We ran rev-vdW-DF2 on KLiTe (P4/nmm) (-1.5% isotropic strain within the (001) plane) and found that its atomic volume is 29 Å³/atom. In the lab, unstrained KLiTe (P4/nmm) shows a volume of 30.12 Å³/atom (diffraction). We ran MACE-MPA-0 (machine-learned potential) on IrCoCu2Al4 (Cmm2) (uniaxial strain ε = +2.25% along [010]) and found that its atomic volume is 13 Å³/atom. We ran HSE06 on CaMgS2 (P4/mmm) and found that its theoretical band-gap energy is 3.1 eV. We ran AM05 on TiMoRu2 (P4/mmm) (+1% uniaxial strain along [001]) and found that its theoretical band-gap energy is 0.0 eV.